First-principles data

* Ge3Sn (No. 156), substitutional P on the Sn site (next to 1 Ge and 3 Sn), 11.1% P: LDA mean density of states in a window of roughly ±0.4 eV centred on E_F 0.163 states/eV per atom
* Al2NiPt (No. 139): r2SCAN E_f -0.8 eV per atom
* indium monoiodide, film with its surfaces parallel to the (001) planes, about 12 Å thick, with K for the outermost In: PBEsol avg. NN distance r_NN 3.281 Å, thickness between the outermost atoms 9.848 Å, minimum distance d_min from a substitution site to any atom in the rest of the slab 3.472 Å
* Pb4Se5Sn (No. 139), (100) slab, 6.4 Å film: PET-OMAD-S (machine-learned potential) specific surface energy 0.6 J m-2
* Ge2Hf3Rh3Si (No. 174): LDA mean density of states in a window of roughly ±0.4 eV centred on E_F 0.560 states/eV per atom
* O1-cobalt(IV) oxide, freestanding sheet, 2 layers: optB88-vdW mean density of states in a window of roughly ±0.2 eV centred on E_F 0.818 states/eV per atom, spin polarization P close to the Fermi level -67.13 %, maximum local spin moment 0.698 Bohr magnetons
* Rb2ClBr (P4/mmm), (110) surface, 5.8 Å film: PW91 theoretical band gap 3.8 eV
* GeSi4Sn (No. 44), (010) slab, 6.0 Å film, hydrogen-capped: r2SCAN ionisation energy 4.3 eV
* FeNiSi2Y (No. 119): PBEsol incompressibility 155 GPa
* Al2Y3 (No. 136), (100) slab, 12.4 Å film: PBE vacuum work function 3.2 eV
* SrZn2Sb2 (P-3m1), (11-20) surface, 9.0 Å film: PBEsol theoretical E_g (direct) 0.816 eV [measured: bulk SrZn2Sb2 (P-3m1): band gap = 0.27 eV (polycrystal, thermal gap from the Seebeck maximum)]
* defect chalcopyrite cadmium indium selenide, neutral In-on-Cd antisite defect, 35-atom cell: vdW-DF-C09 theoretical largest E_g near the Fermi energy 0.695 eV, theoretical energy gap between occupied and unoccupied states 0.000 eV [measured: undoped CdIn2Se4 (β, I-4): band gap = 1.3 eV (indirect, absorption edge)]